Simulation summary

crystal	space group	system	theory	remark	volume [Å³ per atom]	expt.
Be₅Hf	P6/mmm, hexagonal	-	MACE-MPA-0 (machine-learned potential)	-	10.2	-
Sc₂TeO₆ (scandium tellurate)	R-3, rhombohedral	-	MACE-MPA-0 (machine-learned potential)	-	15.1	-
MgGa₂As₂	R-3m, rhombohedral	-	MACE-MPA-0 (machine-learned potential)	-	21.7	-
SnGeHf₂O₈	Cmm2, orthorhombic	at 2 GPa	PET-OMat-S (machine-learned potential)	-	11.8	-
TiCo	Pm-3m, cubic	-3% biaxial strain in the (001) plane	MEAM (force field)	not the ground state	12.1	-
BaSeO₄ (barium selenate)	F-43m, cubic	at 10 GPa	DFT (r2SCAN)	-	15.9	BaSeO4 (Pnma) at ambient pressure: volume = 15.63 Å³/atom (293 K, diffraction)
CaSrSn₂O₆	P4/mmm, tetragonal	at 6 GPa	DFT-PBEsol	-	12.7	-
LaBiAl2O6	P-3m1	-	DFT (r2SCAN)	-	13.2	-
t-zirconia	-	-0.5% uniaxial strain along [001]	DFT-PBE	-	11.4	unstrained ZrO2 (P42/nmc): volume = 11.13 Å³/atom (diffraction)
Sr2SbH	P4/mmm	-	SevenNet-l3i5 (machine-learned potential)	-	31.5	-
TaW7	P2/m	-1.5% uniaxial strain along [001]	PET-OMat-S (machine-learned potential)	-	16.3	-
LiCo₂GaO₄	C2/m, monoclinic	+2% biaxial strain in the (001) plane	DFT (r2SCAN)	-	9.9	-
CoSi₂ (cobalt disilicide)	I4/mmm, tetragonal	-	PW91	-	12.2	CoSi2 (Fm-3m): volume = 12.87 Å³/atom (diffraction)
PrBi2O4I	P4/mmm	at 8 GPa	DFT-PBEsol	-	16.8	PrBi2O4I (P4/mmm) at ambient pressure: volume = 18.94 Å³/atom (diffraction)
CuGaO₂ (copper gallium oxide)	R3m, rhombohedral	-1.2% biaxial strain in the (10-10) plane	DFT (LDA)	-	11.3	unstrained CuGaO2 (R-3m): volume = 11.32 Å³/atom (diffraction)
Ga3AsSb2	Imm2	+0.8% biaxial strain in the (001) plane	PBE+D3(BJ)	-	27.4	-